Calculated properties

* stannite HgCu₂GeS₄ [I4̄2m, no. 121]: PBE0 volume 20 Å³/atom; vs measured: volume = 19.84 Å³/atom (diffraction)
* rocksalt magnesium selenide, uniaxially strained by +1.2% along [001]: PBEsol+D3 volume 20 Å³/atom
* Na₂KAs [Pmmn, no. 59]: LDA volume 27 Å³/atom
* Cd7S5Te2 [R3m]: PET-MAD-S 1.6 (machine-learned potential) volume 28 Å³/atom